Simulation summary

Calculations on KHg (No. 2) ((001)-plane biaxial strain: +3%) with PBEsol yield an a of 6.752 angstrom, a b-axis length of 6.890 angstrom, a c of 6.895 angstrom, a density ρ of 5.357 g/cc, an average nearest-neighbour interatomic distance of 3.262 angstrom and a min. K–1NN distance of 3.517 angstrom. Experimentally, KHg (P-1) has a = 6.59, b = 6.76, c = 7.06 Å (X-ray diffraction, on the paper's own axes). Experimentally, unstrained KHg (KHg type, triclinic, P-1) has a density of 5.47 g/cm³.
Calculations on fcc Ca (Fm-3m) with PBE yield an atomic volume of 42.2 Å3/atom. As measured, it has a volume of 43.34 Å³/atom (diffraction).
Calculations on Zn5S3Se2 (Cm) (+2% uniaxial strain along [001]) with r2SCAN yield a m_h* (harmonic average over directions) of 0.360 m_0, an energy difference ΔE with respect to the unstrained lattice of 2.860 meV per atom and a uniaxial stress (tension positive) of 2.291 GPa.
With PBEsol, we obtain for antifluorite dimagnesium carbide (under uniaxial strain of -3.6% in the [001] direction) a m_h* (harmonic average over directions) of 0.373 m_0, an energy difference ΔE with respect to the unstrained lattice of 16.31 meV per atom and a uniaxial stress (tension positive) of -11.14 GPa.
Calculations on LiCuGa2S4 (No. 39) with PBEsol yield an E − E(I-4 ordering) of 42.80 meV per atom.
Calculations on cubic perovskite strontium titanate (-3% strain along the [001] axis, no transverse cell relaxation) with HSE06 yield a computed bandgap of 3.30 eV. In experiments on unstrained SrTiO3 (perovskite, Pm-3m), the band gap is 3.25 eV (indirect).
With r2SCAN+rVV10, we obtain for BN (Fmm2) (+2.4% uniaxial strain along [100]) a CBM effective mass of 0.47 m_0.
With PBEsol, we obtain for n = 3 Ruddlesden–Popper Sr4Ti3O10 an a of 3.893 angstrom, a c of 28.03 angstrom, a density ρ of 5.113 g/cc, an average nearest-neighbour interatomic distance of 2.100 angstrom, a min. O–1NN distance of 1.943 angstrom and a longest O–X distance (X = first-shell neighbor) of 1.983 angstrom. As measured, Sr4Ti3O10 (I4/mmm) has a = 3.9, c = 28.1 Å (Ruddlesden-Popper).
With LAK, we obtain for ordered Hf0.25Ti0.75Si (No. 11) (under uniaxial strain of -1.5% in the [100] direction) an average DOS within approximately ±0.4 eV of the Fermi level of 0.333 states/eV per atom.
With PET-OMat-S (machine-learned potential), we obtain for cobalt chromite (No. 216) ((111)-plane biaxial strain: -0.75%) an atomic volume of 10.8 Å3/atom. Experimentally, unstrained CoCr2O4 (Fd-3m) has a volume of 10.34 Å³/atom (diffraction).
Calculations on ordered Ge0.75Sn0.25O2 (No. 12) with r2SCAN yield a computed bandgap of 2.04 eV.
With HSE06@PBE, we obtain for Cd3S2Se (No. 156) a computed bandgap of 1.58 eV.
With PBE, we obtain for ordered Sn0.1Si0.9 (No. 82) a total (electronic + ionic) dielectric constant of 14.1.
Calculations on InAl2N2As (No. 44) with PBE (remark: doubtful: it includes the strain energy of another functional's geometry) yield an E_form of -0.72 eV per atom.
Calculations on ordered KGeP0.5Sb0.5 (No. 156) with PBE yield a lowest Γ-point phonon frequency excluding acoustic modes (imaginary reported as negative) of 37.62 cm^-1.
With LAK, we obtain for umangite (Cu3Se2) (shear strain of +6.75% between the [001] and [110] directions) an average DOS within approximately ±0.2 eV of the Fermi level of 0.766 states/eV per atom.